Simulation summary

## orthorhombic Ga$_3$PAs$_2$ in Imm2, under uniaxial strain of -0.75% in the [001] direction
DFT-PBE results
theoretical E$_g$: 0.62 eV

## monoclinic Mg$_4$CaBaAs$_4$ in P2/m, (001)-plane biaxial strain: -0.8%
HSE06@PBE results
theoretical E$_g$: 1.71 eV

## tetragonal Nb$_2$YLaO$_8$ in I-4
RPBE results
theoretical E$_g$: 4.06 eV

## orthorhombic ZnCdTeSe in I2$_1$2$_1$2$_1$
hybrid DFT (HSE06) results
theoretical E$_g$: 1.63 eV

## zinc-blende ZnS in F-43m
GW (G0W0 from PBE) results
theoretical E$_g$: 3.13 eV
measured: band gap 3.7 eV (zinc blende)

## monoclinic Ca$_3$BaO$_4$ in C2/m
PBE+D3(BJ) results
theoretical E$_g$: 2.92 eV

## tetragonal TaN (tantalum nitride) in I4$_1$md, (110)-plane biaxial strain: -1%
DFT (r2SCAN) results
theoretical E$_g$: 0.79 eV
measured: unstrained TaN (ε, hexagonal, P-62m): band gap 0 eV (a metal, no gap)

## Si$_2$AsP, two-dimensional crystal
DFT (LDA) results
theoretical E$_g$: 1.70 eV

## tetragonal SrTiO3 in I4/mcm, -1.5% uniaxial strain along [001]
DFT-PBE results
theoretical E$_g$: 1.93 eV
measured: unstrained SrTiO3 (perovskite, I4/mcm): band gap 3.26 eV (single crystal, 3 K, optical absorption)

## monoclinic HfSSe in P2/m
r²SCAN+rVV10 results
theoretical E$_g$: 0.88 eV

## orthorhombic MnNb$_2$Si$_6$ in C222, (001)-plane biaxial strain: +3%
DFT (LDA) results
theoretical E$_g$: 0.00 eV

## Ge3Si5 in Cmm2, at 6 GPa
hybrid DFT (HSE06) results
theoretical E$_g$: 0.87 eV